{"compound": "Sr2GeO4", "space_group": "Fddd", "method": "DFT (r2SCAN)", "static εr": 8}
{"compound": "monoclinic AlScN₂", "space_group": "#12", "method": "DFT (r2SCAN)", "atomic volume [Å^3/atom]": 10}
{"compound": "orthorhombic ZrSe₅", "space_group": "#63", "method": "SCAN+rVV10", "ΔEf [eV atom⁻¹]": -0.8}
{"compound": "TiAs2O6ClF", "space_group": "P3", "method": "r2SCAN+rVV10", "remark": "doubtful: it includes the strain energy of another functional's geometry", "ΔEf [eV atom⁻¹]": -1.9}
{"compound": "PdNi2Al", "space_group": "P4/mmm", "system": "-1% uniaxial strain along [001]", "method": "DFT (r2SCAN)", "mean ε_trans [%]": 0.377}
{"compound": "CuAgGeS2Te", "space_group": "P1", "method": "DFT (r2SCAN)", "highest zone-center phonon frequency of the computed cell [cm⁻¹]": 384.1, "alloy formation enthalpy from the Imm2 parent compounds Ag₂GeS₂Te and Cu₂GeS₂Te [meV/atom]": -2.315}
{"compound": "rhombohedral CaTlSeCl", "space_group": "#160", "method": "DFT (LDA)", "atomic volume [Å^3/atom]": 28}
{"compound": "monoclinic Cs₂MgZnSTe₂", "space_group": "#8", "method": "DSH+SOC", "calculated minimum direct energy gap [eV]": 3.638}
{"compound": "tetragonal CsBa₂F₅", "space_group": "#139", "method": "DFT (r2SCAN)", "density [g/cc]": 4.730, "mean nearest-neighbour distance [Å]": 2.605, "a-axis length [Å]": 4.994, "lattice constant c [Å]": 14.15, "mean distance d_avg of the 5 nearest atoms from the Ba site [Å]": 2.519}
{"compound": "tetragonal Na₂InGaTe₄", "space_group": "#82", "method": "AK13", "harmonic mean of the directional hole effective masses [mₑ]": 0.858}
{"compound": "orthorhombic SrZrO₃", "space_group": "#62", "system": "under biaxial strain of -1% in the (001) plane", "method": "DFT (PBEsol)", "remark": "without LO-TO splitting", "highest optical phonon frequency at Γ [cm⁻¹]": 788}
{"compound": "trigonal Li₂Nb₂Se₃S", "space_group": "#156", "system": "ε_[112̄0] = -1.5%, uniaxial", "method": "LAK", "calculated band gap [eV]": 0.9}
{"compound": "CdSiN2", "space_group": "I-42d", "system": "-1.2% biaxial strain in the (001) plane", "method": "DFT (r2SCAN)", "strain-induced change in total energy [meV/atom]": 2.377, "mean in-plane stress σ∥ (positive = tensile) [GPa]": -2.736}
{"compound": "Sr2FeO2F2", "space_group": "I4/mmm", "system": "-2.4% uniaxial strain along [110]", "method": "DFT (PBEsol)", "electronic density of states near the Fermi level (within about 0.2 eV) [states/eV per atom]": 0.331, "spin polarization near EF [%]": -65.76, "largest local magnetic moment (spin contribution) [μB]": 2.475, "strain-induced change in total energy [meV/atom]": 3.616}
{"compound": "alpha-quartz SiO2", "space_group": "P3221", "method": "DFT (PBEsol)", "Hill shear modulus [GPa]": 39.49, "polycrystalline Young's modulus (Hill) [GPa]": 81.96, "elastic stiffness coefficient c11 [GPa]": 75.01, "elastic stiffness coefficient c12 [GPa]": 2.90, "elastic stiffness coefficient c13 [GPa]": 5.71, "experiment": "shear modulus 45 GPa (quartz, isotropic polycrystalline average), Young's modulus 76 GPa (quartz, single crystal, whisker, along whisker axis), C11 86.6 GPa (α (trigonal), single crystal, 298 K), C12 6.98 GPa (α-quartz, 298 K, constant electric field), C13 11.7 GPa (quartz, single crystal)"}
{"compound": "orthorhombic ZrNi₅", "space_group": "#65", "system": "same cell size and shape as TiNi₅", "method": "hybrid DFT (HSE06)", "remark": "without LO-TO splitting", "highest optical phonon frequency at Γ [cm⁻¹]": 300}
{"compound": "tetragonal Nb₃MoRu₂", "space_group": "#123", "method": "HSE12s", "atomic volume [Å^3/atom]": 16}
{"compound": "SiSn", "space_group": "I212121", "method": "DFT (LDA)", "atomic volume [Å^3/atom]": 26}
{"compound": "TiPtCu", "space_group": "P4/nmm", "method": "N12", "electronic density of states near the Fermi level (within about 0.2 eV) [states/eV per atom]": 0.440}
{"compound": "rhombohedral HgSc₄As₄Se", "space_group": "#160", "method": "SevenNet-l3i5 (machine-learned potential)", "atomic volume [Å^3/atom]": 29}
{"compound": "α-PtO₂", "space_group": "#186", "system": "under biaxial strain of +2% in the (0001) plane", "method": "r2SCAN+D3(BJ)", "strain-induced change in total energy [meV/atom]": 12.75, "mean in-plane stress σ∥ (positive = tensile) [GPa]": 8.789}
{"compound": "HfZrZnIn", "space_group": "I4/mmm", "system": "at 15 GPa", "method": "DFT (PBEsol)", "atomic volume [Å^3/atom]": 17}
{"compound": "rhombohedral LaCuO₃", "space_group": "#167", "method": "WC", "atomic volume [Å^3/atom]": 11, "experiment": "volume 11.54 Å³/atom (diffraction)"}
{"compound": "trigonal MgCd₄ZnTe₆", "space_group": "#156", "method": "DFT (LDA)", "calculated minimum direct energy gap [eV]": 0.617}